First-principles data

Task: estimate the RS-DDH result for K$_2$Na$_2$SeTe [No. 99].
Answer: calculated E$_g$ (direct) 3.513 eV

Q: What does HSE06 give for barium phosphide [No. 164] (remark: doubtful)?
A: The calculated E$_g$ (direct) is 0.847 eV.

Task: estimate the PBEsol result for MgCd$_4$ZnTe$_6$ [No. 156].
Answer: calculated E$_g$ (direct) 0.833 eV

Q: What does r2SCAN give for strontium orthosilicate [No. 139] (in the unit cell of Ca$_2$SiO$_4$)?
A: The calculated E$_g$ (direct) is 5.037 eV.

Task: estimate the HSE06 result for rhombohedral potassium niobium oxide [No. 160] ([11$\bar{2}$0], [1$\bar{1}$00] shear strain component = +3%).
Answer: calculated E$_g$ (direct) 4.673 eV, strain-induced change in total energy 2.828 meV per atom and tangential stress 2.116 GPa

Q: What does B1WC give for tellurium dioxide [No. 26]?
A: The calculated E$_g$ (direct) is 4.363 eV.
In the lab, TeO2 (alpha-TeO2 (paratellurite), P41212) shows a smallest direct gap of 3.79 eV (powder, diffuse reflectance spectroscopy).

Q: What does HSE06 give for GeSeH$_2$ [No. 8]?
A: The calculated E$_g$ (direct) is 3.188 eV.

Task: estimate the N12-SX result for tricalcium tungstate [No. 12] (+1.5% [100] uniaxial strain).
Answer: calculated E$_g$ (direct) 4.798 eV

Task: estimate the HISS result for Ca$_4$NSbTe [No. 63].
Answer: calculated E$_g$ (direct) 2.114 eV

Q: What does LDA give for H$_3$SBr [No. 160] (+3% [1$\bar{1}$00] uniaxial strain)?
A: The calculated E$_g$ (direct) is 4.284 eV.

Q: What does r2SCAN give for ScAgS2 [P3m1]?
A: The calculated E$_g$ (direct) is 2.292 eV.

Q: What does HSE06 give for Ga2AlN3 [P63mc]?
A: The calculated E$_g$ (direct) is 3.850 eV.
In the lab, Ga2AlN3 (alloy, P63mc) shows a band gap of 4.09 eV (film, photoluminescence peak).